Within PET-MAD-S 1.6 (machine-learned potential), Ru2B3 in P63/mmc is found to have a mean atomic volume of 9.4 A^3/atom. As measured, Ru2B3 (P63/mmc) has a volume of 9.36 Å³/atom (diffraction). Within r2SCAN, Ti2Ag in I4/mmm is found to have a mean atomic volume of 17.1 A^3/atom. NbTi3O8 in C2/m (-2.4% biaxial strain in the (100) plane) was studied in GFN1-xTB (tight binding), where its mean atomic volume equals 9.2 A^3/atom. Sn2S2SeTe in P3m1 was studied in PBE+D3(BJ), where its mean atomic volume equals 24.6 A^3/atom. Within LDA, Ti2HfMoC4 in C2/m (+1.2% axial strain in the [010] direction) is found to have a mean atomic volume of 10.4 A^3/atom. CaZnBiF in P4/nmm was studied in r2SCAN, where its mean atomic volume equals 20.8 A^3/atom. Ga2AlN3 in P3m1 (-1.2% axial strain in the [11-20] direction) was studied in LDA, where its mean atomic volume equals 10.7 A^3/atom. Within MACE-MPA-0 (machine-learned potential), SnBi2Te4 in I-4m2 (+1% axial strain in the [001] direction) is found to have a mean atomic volume of 36.0 A^3/atom. vanadium pentoxide in Pbam (pressure: 10 GPa) was studied in PBEsol, where its mean atomic volume equals 10.3 A^3/atom. Measurements on V2O5 (Pmmn) at ambient pressure find a volume of 12.65 Å³/atom (diffraction). Within PET-MAD-S 1.6 (machine-learned potential), ZrWGe4 in P2 ((001) plane strained biaxially by +0.5%) is found to have a mean atomic volume of 16.5 A^3/atom. Sn2Si4CGe5 in Cm (at 2 GPa) was studied in PBE, where its mean atomic volume equals 21.5 A^3/atom. hcp Cu in P63/mmc (at 6 GPa) was studied in EAM (force field), where its mean atomic volume equals 11.6 A^3/atom. As measured, Cu (Fm-3m) at ambient pressure has a volume of 11.81 Å³/atom (diffraction). Y6ScGaN8 in C2/m was studied in PET-OMAD-S (machine-learned potential), where its mean atomic volume equals 13.3 A^3/atom. Co2PtPd in P4mm ((110) plane strained biaxially by -1.2%) was studied in PBE, where its mean atomic volume equals 13.3 A^3/atom. HfTi3O8 in C222 was studied in PBE, where its mean atomic volume equals 12.3 A^3/atom. Within LDA, InAlO3 in P63/mmc (pressure: 3 GPa) is found to have a mean atomic volume of 10.5 A^3/atom. MgCd4O5 in Cm was studied in AM05, where its mean atomic volume equals 15.5 A^3/atom. Ga4Al2Sb2PN3 in Pm was studied in PBEsol, where its mean atomic volume equals 18.2 A^3/atom. CoP2O6 in P42/mnm was studied in PBEsol, where its mean atomic volume equals 8.1 A^3/atom. When CoP2O6 (C2/c) is measured, the volume is 11.84 Å³/atom (diffraction). NbCo in Pm-3m was studied in PBE, where its mean atomic volume equals 14.7 A^3/atom. ScYAl2N4 in P-42m was studied in PBE, where its mean atomic volume equals 13.4 A^3/atom. Within PBE, wurtzite zinc oxide ((0001) plane strained biaxially by +0.75%) is found to have a mean atomic volume of 12.5 A^3/atom. Measurements on unstrained ZnO (P63mc) find a volume of 11.90 Å³/atom (293 K, diffraction). W4PI in P4mm was studied in rev-vdW-DF2, where its mean atomic volume equals 18.2 A^3/atom. Within PET-OMat-S (machine-learned potential), Pb2HfTiO6 in R3m ((11-20) plane strained biaxially by +0.5%) is found to have a mean atomic volume of 13.7 A^3/atom.